Simulation summary

We ran r2SCAN+D3(BJ) on TiS2 in R-3m (at 1 GPa) and found that its mean atomic volume is 20.2 Å³/atom. Measurements on TiS2 (C2/m) at ambient pressure find a volume of 39.12 Å³/atom (diffraction).
We ran DFT (r2SCAN) on sodium oxide in Fd-3m, No. 227 (ε_biax = -1% in the (111) plane) and found that its mean atomic volume is 40.6 Å³/atom. As measured, unstrained Na2O (Fm-3m) has a volume of 14.25 Å³/atom (diffraction).
When CaFeOTe in P21/m, No. 11 (ε_biax = +2% in the (001) plane) is calculated with PET-OMat-S (machine-learned potential), the mean atomic volume is 22.1 Å³/atom.
We ran GFN1-xTB (tight binding) on In4N3P in Cm, No. 8 (ε_biax = +0.8% in the (001) plane) and found that its mean atomic volume is 19.8 Å³/atom.
When Sr4In2Zn6Sn3Ge5 in Fmm2, No. 42 (ε_biax = -1.5% in the (001) plane) is calculated with PET-OMat-S (machine-learned potential), the mean atomic volume is 23.7 Å³/atom.
We ran r2SCAN+D3(BJ) on C24H12 in P21/c (at 4 GPa) and found that its mean atomic volume is 8.0 Å³/atom. Measurements on C24H12 (P21/c) at ambient pressure find a volume of 9.85 Å³/atom (diffraction).
When Ca2PdCuP2 in P-6m2, No. 187 (ε_biax = +1% in the (0001) plane) is calculated with OFR2, the mean atomic volume is 19.1 Å³/atom.
When AgCN in R3m (+0.5% biaxial strain in the (11-20) plane) is calculated with HSE06+D3, the mean atomic volume is 20.2 Å³/atom.
When IrSnTe4 in P2/m, No. 10 (67% unlike-species pairs, P2/m ordering) is calculated with PET-MAD-S 1.6 (machine-learned potential), the mean atomic volume is 28.1 Å³/atom.
When Mo4V in I4/m, No. 87 is calculated with PET-OMat-S (machine-learned potential), the mean atomic volume is 15.3 Å³/atom.
We ran DFT (PBEsol) on Fe9Co2Ni in P4/mmm and found that its mean atomic volume is 11.0 Å³/atom.
We ran DFT (r2SCAN) on Nb3W4Mo in P4/mmm, No. 123 and found that its mean atomic volume is 16.6 Å³/atom.
We ran DFT (r2SCAN) on antiperovskite Yb3AlC in Pm-3m, No. 221 (remark: doubtful: two programs disagree under PBEsol) and found that its mean atomic volume is 24.4 Å³/atom.
When Pd4Co5Ni in P-6m2, No. 187 is calculated with MACE-MPA-0 (machine-learned potential), the mean atomic volume is 12.9 Å³/atom.
We ran DFT (r2SCAN) on SnHgZnTe3 in I4mm, No. 107 (under 1 GPa) and found that its mean atomic volume is 27.5 Å³/atom.
We ran HISS+SOC on Ti3TaIn2C2 in P3m1, No. 156 and found that its mean atomic volume is 14.7 Å³/atom.